Crystal, Symmetry, Method, Result, observed
CsTlCa2Br6, Fm-3m, HSEsol, net magnetization 0.00 μB/atom, -
Ba2ThZrO6, C2/m, r2SCAN, formation energy from the elements -3.59 eV/atom, -
MnFe3Si2, P-3m1, r2SCAN, maximum on-site magnetic moment 2.75 μB; μ0M 0.56 T; modulus of the electron spin polarization P(EF) 74 %; energy by which FM order is favored over the best competing order 21 meV per magnetic atom, -
MgZn2N2, P-3m1, r2SCANh, formation energy from the elements -0.33 eV/atom, -
CsTaCl6, C2/c, HSEsol, calculated electronic band gap 4.06 eV, -
CuBS2, C222, r2SCANh, calculated electronic band gap 2.51 eV, "CuBS2 (I-42d): band gap = 3.61 eV (powder, UV-Vis diffuse reflectance)"
RbNb3O2N4, Cmcm, r2SCAN+rVV10, shear modulus 34 GPa; elastic modulus 89 GPa, -
Co12Pt3In, Im-3m, r2SCAN, net magnetization 1.47 μB/atom, -
Ca3Os2Ga2Si4, Immm, r2SCAN, net magnetization 0.00 μB/atom, -
RhSn4, I41/amd, r2SCAN, volume 24.4 Å³ per atom, -
PrCrGe3, P6_3/mmc, PBE, formation energy from the elements -0.38 eV/atom, -
Ni(NH3)2I2, P2/m, r2SCAN+rVV10, volume 13.9 Å³ per atom, -